r2SCAN run on Ba6Mo5AsO24 (P-1) finished: K_0 = 60 GPa
r2SCAN run on intermetallic Ni2CuAl (No. 123) finished: K_0 = 188 GPa
r2SCAN run on Co2 P1 Si1 (No. 11) finished: K_0 = 209 GPa
r2SCAN run on CaMgMo6Se8 (calcium magnesium molybdenum selenide) (No. 2) finished: K_0 = 51 GPa
r2SCAN run on Ca2 Mg2 O12 Si3 Zr1 (No. 142) finished: K_0 = 163 GPa
r2SCAN run on thortveitite-type Ca2As2O7 (No. 12) finished: K_0 = 88 GPa
PBEsol run on Pd3Te2 (palladium telluride) (No. 155) finished: K_0 = 96 GPa
r2SCAN+U run on Mn2CrSbO6 (P-1) finished: K_0 = 163 GPa
r2SCAN run on RbSc3Zr2N6 (rubidium scandium zirconium nitride) (No. 164) finished: K_0 = 165 GPa
r2SCAN+rVV10 run on Cd3 In1 Sb1 Te3 (No. 160) finished: K_0 = 42 GPa
r2SCAN run on intermetallic VAl4 (No. 11) finished: K_0 = 123 GPa
r2SCAN run on Be1 O4 Si1 Zn1 (No. 82) finished: K_0 = 135 GPa
r2SCAN run on PtAuHg2 (I4/mmm) finished: K_0 = 132 GPa
r2SCAN+rVV10 run on Sr3Bi4Sb2O18 (P321) finished: K_0 = 92 GPa
r2SCAN run on orthorhombic FeSi2 finished: K_0 = 197 GPa [measured: bulk modulus = 243.5 GPa]
r2SCAN run on V8O15 (vanadium oxide) (No. 2) finished: K_0 = 204 GPa
r2SCAN run on C2 Nb4 Si1 (No. 63) finished: K_0 = 239 GPa
r2SCAN run on Cs2LiAlCl6 (cesium lithium aluminum chloride) (No. 225) finished: K_0 = 25 GPa
r2SCAN+rVV10 run on KPt4Ga3 (P4/mmm) finished: K_0 = 103 GPa
r2SCAN run on Ru3B2 (P63/mmc) finished: K_0 = 319 GPa
r2SCAN run on Mn2GaC MAX phase (P63/mmc) finished: K_0 = 165 GPa
r2SCAN+rVV10 run on RaCu2TiS4 (radium copper titanium sulfide) (No. 17) finished: K_0 = 45 GPa
r2SCAN run on LaAg2AlS4 (I222) finished: K_0 = 58 GPa
r2SCAN run on intermetallic Pt2Ag3 (No. 166) finished: K_0 = 165 GPa
r2SCAN run on ordered In0.5Ga0.5W3Te3 (No. 6) finished: K_0 = 33 GPa
r2SCAN run on B1 Gd1 O3 (No. 15) finished: K_0 = 171 GPa [measured: B1 Gd1 O3 (monoclinic pseudo-vaterite, C2/c): bulk modulus = 170 GPa (nanostructure, 300 K, synchrotron powder XRD in diamond anvil cell)]
r2SCAN+rVV10 run on Rb4CaBiI3 (rubidium calcium bismuth iodide) (No. 129) finished: K_0 = 13 GPa
r2SCAN+rVV10 run on Cs2GeTeS2 (C2/m) finished: K_0 = 16 GPa
r2SCAN+U+rVV10 run on Y2Cu2O5 (Pna21) finished: K_0 = 131 GPa
r2SCAN run on LaAu3O6 (lanthanum gold oxide) (No. 15) finished: K_0 = 85 GPa
r2SCAN+U run on Ba1 Fe1 O8 S2 (No. 2) finished: K_0 = 42 GPa
r2SCAN run on ScZrTi6N8 (scandium zirconium titanium nitride) (No. 225) finished: K_0 = 276 GPa